First-principles data

PET-OMat-S (machine-learned potential) predicts that alpha-WSnO4 (remark: without LO-TO splitting) has a highest phonon wavenumber at q = 0 (without LO–TO splitting) of 901 cm-1. When it is measured, the highest zone-centre phonon is 778 cm⁻¹ (powder, micro-Raman spectroscopy). r²SCAN predicts that zinc-blende Si0.5Ge0.5 has a V/N of 21 Å³/atom. HSE06 gives Rh3Ag2Sb in P-3m1, no. 164 (+1.2% biaxial strain in the (0001) plane) a near-Fermi-level density of states (DOS, window half-width ≈ 0.2 eV) of 0.577 states/eV per atom, a total energy per atom referenced to zero strain of 4.651 meV/atom and a mean in-plane stress (negative in compression) of 3.792 GPa. HSE06@PBE predicts that CsAuSe in Cmcm, no. 63 has a computed minimum direct energy gap of 2.790 eV. MS-PBEl predicts that germanium in P42/mnm, no. 136 has an energy relative to the diamond cubic phase of 81.63 meV/atom. GGA-PBEsol predicts that K5H4F in R-3m, no. 166 has an enthalpy of formation of -0.7 eV/atom. LDA gives AgBi2PO6 in P2/m, no. 10 a computed Eg of 0.3 eV. PET-OMAD-S (machine-learned potential) predicts that ordered In0.75Al0.25As0.5P0.5 in Fmm2, no. 42 has a bulk modulus of 62 GPa. RS-DDH gives AlBN2 in Pm, no. 6 (-1% uniaxial strain along [100]) a computed minimum direct energy gap of 5.194 eV. HSE06+D3(BJ) gives SnSTe in P63mc, no. 186 (+2% uniaxial strain along [1-100], other dimensions held) (remark: without LO-TO splitting) a highest phonon wavenumber at q = 0 (without LO–TO splitting) of 294 cm-1. r²SCAN gives ordered Mg0.5Cd0.5Cu2O3 in Pmm2, no. 25 a largest normal-mode wavenumber at the simulation cell's Brillouin-zone center of 575.0 cm-1 and a ΔE_mix vs. Pmmn MgCu2O3 and Pmmn CdCu2O3 of 7.341 meV/atom. r²SCAN gives Zr3InN in Pmmm (remark: doubtful) an EPC constant λ of 0.683 and an electronic mean free path ℓ at 300 K of 3.038 nm. vdW-DF-cx gives Ga3AlN3As in Pm, no. 6 (-2.4% biaxial strain in the (001) plane) a near-Fermi-level density of states (DOS, window half-width ≈ 0.2 eV) of 0.068 states/eV per atom. r2SCANh predicts that Ba2SeSI2 in C2 has a V/N of 38 Å³/atom. GGA-PBEsol predicts that In2SiO5 in Cmcm has a V/N of 12 Å³/atom. PET-OMat-S (machine-learned potential) predicts that GeSi2 in P-3m1, no. 164 (-3% biaxial strain in the (0001) plane) has a V/N of 20 Å³/atom. LDA gives Cu6BSn2 in Fm-3m, no. 225 (remark: doubtful) a near-Fermi-level density of states (DOS, window half-width ≈ 0.2 eV) of 0.342 states/eV per atom. HSE06+BSE gives MgSc2HfO6 in R3, no. 146 a binding energy of the lowest zero-momentum exciton of 0.982 eV, a spectral position of the lowest-energy bright exciton of 5.470 eV and a n(589 nm) with excitonic effects of 2.105. r²SCAN predicts that Na2HgSiSeTe3 in Cm, no. 8 has a bulk modulus of 22 GPa. r2SCANh gives Al2AsSb in P-4m2 (+1.2% biaxial strain in the (001) plane) a computed minimum direct energy gap of 1.500 eV, a total energy per atom referenced to zero strain of 2.290 meV/atom and a mean in-plane stress (negative in compression) of 1.218 GPa. GGA-PBEsol predicts that ordered Hg0.5Zn0.5Se in Cm, no. 8 has a bulk modulus of 57 GPa. GGA-PBEsol predicts that Ca2Sn3Al in P1, no. 1 has a V/N of 26 Å³/atom. r²SCAN gives SrMgZn5 in I-4m2, no. 119 an enthalpy of formation of -0.2 eV/atom. GGA-PBEsol predicts that ordered InP0.8Sb0.2 in I-4, no. 82 has a computed minimum direct energy gap of 0.323 eV.